Within OFR2, the (010) surface of CoCu4Al5 [C2/m] (8.0 Å film) is found to have an electron work function of 4.66 eV.

hexagonal Nb₄GeC₂Sb(112̄0) surface [P6̄m2, no. 187] (8.2 Å film) was studied in HSE, where its electron work function equals 3.97 eV.

Within GGA-PBEsol, the (100) surface of YRuSb2 [P4/nmm] (13.0 Å film) is found to have a surface energy γ of 1.25 J m-2.

Within r²SCAN+SOC, orthorhombic VMo₂(001) surface [Cmcm, no. 63] (13.0 Å film) is found to have a surface energy γ of 3.01 J m-2.

Within HSE, silver incorporated on the iridium sublattice (Ag(Ir)) in tetragonal MnIrPt₂ [P4/mmm, no. 123] (1 in 8) is found to have a D(E) averaged from about 0.4 eV below to about 0.4 eV above EF of 0.537 states/eV per atom, a degree of spin polarisation around EF of 1.09 %, a net spin magnetic moment per cell of 0.933 μ_B and a maximum local spin moment of 4.347 μ_B.

Lead incorporated on the aluminum sublattice (Pb(Al)) in tetragonal K₂AlH₅ [P4/mmm, no. 123] (1 in 4) was studied in GGA-PBEsol (remark: doubtful: the moment doesn't fit the electron count, so bands are partly filled on this k-mesh), where its net spin magnetic moment per cell equals 0.556 μ_B and its maximum local spin moment equals 0.060 μ_B.

Bromine incorporated on the tellurium sublattice (Br(Te)) in monoclinic ZrSeTe [P2₁/m, no. 11] (25% Br) was studied in HSE06+D3(BJ), where its theoretical HOMO-LUMO energy gap ΔEHL equals 0.000 eV.

Hafnium incorporated on the tantalum sublattice (Hf(Ta)) in tetragonal ordered Ta₀.₅Nb₀.₅W₃ [P4/mmm, no. 123] (1 in 4) was studied in r²SCAN+SOC, where its ΔE_sub equals 0.57 eV.

tetragonal RuCoCu₂ [P4/mmm, no. 123] was studied in DFT-LDA (remark: doubtful: it includes the strain energy of another functional's geometry), where its ΔHf equals 0.32 eV/atom.

Within MS1, lead incorporated on the gallium sublattice (Pb(Ga)) (site 1 of 2) in monoclinic InGaAlP₃ [Pm, no. 6] (1 in 4) (remark: doubtful) is found to have a net spin magnetic moment per cell of 0.258 μ_B and a maximum local spin moment of 0.035 μ_B.

The (110) surface of Sc2RhPd [P4/mmm] (6.8 Å film) was studied in vdW-DF-cx (remark: doubtful), where its D(E) averaged from about 0.2 eV below to about 0.2 eV above EF equals 0.569 states/eV per atom.

A neutral Ga-on-P antisite (site 1 of 3) in InGa6P3Sb4 [Cm] (42-atom cell, from the pure elements) was studied in r²SCAN, where its defect formation energy equals 1.36 eV.

Within HSE, a (010) thin film of Pd₆Cu₅Ge (about 13 Å thick (on the ordered crystal's own axes), with Pt for the outermost Cu) is found to have a theoretical VBM–CBM gap of 0.00 eV.

Within r²SCAN, CoPdPt2Se6 [R-3] is found to have a ΔHf of -0.34 eV/atom.

cubic VOs [Pm3̄m, no. 221] was studied in r²SCAN, where its D(E) averaged from about 0.4 eV below to about 0.4 eV above EF equals 1.160 states/eV per atom.

triclinic MgPb₃TeS₂Se [P1, no. 1] was studied in MACE-MPA-0 (machine-learned potential), where its transverse elastic wave velocity in the polycrystal equals 1.451 km s⁻¹ and its θD from elastic constants equals 156.7 K.

Within HSE, neutral interstitial zirconium (Zrᵢ) in tetragonal Ba₃ZrTa₂O₉ [P4/mmm, no. 123] (30-atom cell) is found to have a D(E) averaged from about 0.4 eV below to about 0.4 eV above EF of 0.206 states/eV per atom.

tetragonal WZnAl₂ [I4/mmm, no. 139] was studied in DFT-LDA, where its D(E) averaged from about 0.4 eV below to about 0.4 eV above EF equals 0.108 states/eV per atom.

Hf substituting for Ca in CaRuPd2Ga4 [R-3m] (1 in 4) was studied in GGA-PBEsol, where its ΔE_sub equals 0.79 eV.

Within M08-SO, bismuth incorporated on the calcium sublattice (Bi(Ca)) in orthorhombic calcium titanate [Pnma, no. 62] (12.5% Bi) is found to have a theoretical largest eigenvalue gap in the neighborhood of the Fermi level of 4.829 eV and a theoretical HOMO-LUMO energy gap ΔEHL of 0.000 eV. When undoped CaTiO3 (orthorhombic perovskite, Pnma) is measured, the band gap is 3.5 eV.

The (10-10) surface of MgNi4Ga3 [R-3m] (3.6 Å film) was studied in HSE, where its D(E) averaged from about 0.2 eV below to about 0.2 eV above EF equals 0.354 states/eV per atom.

Neutral antisite germanium on the silicon sublattice (Ge(Si)) (site 1 of 5) in triclinic Sn₂Si₅Ge₇ [P1, no. 1] (28-atom cell) was studied in evGW@r²SCAN, where its theoretical largest eigenvalue gap in the neighborhood of the Fermi level equals 0.887 eV and its theoretical HOMO-LUMO energy gap ΔEHL equals 0.887 eV.

A two-dimensional crystal of monoclinic WMo₂ReSe₈ [Pm, no. 6] (3 layers) was studied in r²SCAN+D3(BJ)-ATM, where its D(E) averaged from about 0.2 eV below to about 0.2 eV above EF equals 0.422 states/eV per atom.

Within HSE, orthorhombic UMoC₂(001) surface [Pnma, no. 62] (16.5 Å film) is found to have a theoretical VBM–CBM gap of 0.00 eV.

Within r²SCAN+SOC, silver incorporated on the gold sublattice (Ag(Au)) in tetragonal AuCu₂ [I4/mmm, no. 139] (20% Ag) is found to have a D(E) averaged from about 0.4 eV below to about 0.4 eV above EF of 0.278 states/eV per atom.

Within HSE, neutral antisite copper on the cobalt sublattice (Cu(Co)) in orthorhombic Y₅Co₂Cu [Fmmm, no. 69] (32-atom cell, from the pure elements) (remark: doubtful: it includes the strain energy of another functional's geometry) is found to have a defect formation energy of -0.42 eV.

Within HSE, silicon incorporated on the gallium sublattice (Si(Ga)) in monoclinic GaAl₃P₃As [Cm, no. 8] (1 in 4) is found to have a theoretical largest eigenvalue gap in the neighborhood of the Fermi level of 2.042 eV and a theoretical HOMO-LUMO energy gap ΔEHL of 0.000 eV.

Within r²SCAN+D3(BJ)-ATM, tetragonal Ti₂Nb₅Mo(100) surface [I4/mmm, no. 139] (11.4 Å film) is found to have an electron work function of 4.60 eV.

orthorhombic SrCaHgP₂(110) surface [Cmc2₁, no. 36] (12.3 Å film) was studied in HSE, where its IP equals 3.38 eV.

Within r²SCAN, Sb substituting for Ge in K3H2GeNO3 [P-1] (1 in 4) is found to have a theoretical largest eigenvalue gap in the neighborhood of the Fermi level of 1.488 eV and a theoretical HOMO-LUMO energy gap ΔEHL of 1.035 eV.

orthorhombic RbK₃Na₂Li₂Te₄ [Fmm2, no. 42] was studied in DD-r²SCANH, where its theoretical VBM–CBM gap equals 3.85 eV.

Silicon incorporated on the gallium sublattice (Si(Ga)) (site 6 of 8) in rhombohedral ordered GaP₀.₇₅As₀.₂₅ [R3m, no. 160] (1 in 24) was studied in mBEEF (remark: doubtful), where its theoretical largest eigenvalue gap in the neighborhood of the Fermi level equals 1.111 eV. Experimentally, GaP0.75As0.25 (alloy, F-43m) has a band gap of 2.12 eV (300 K, indirect, single-crystal epitaxial film, optical measurement).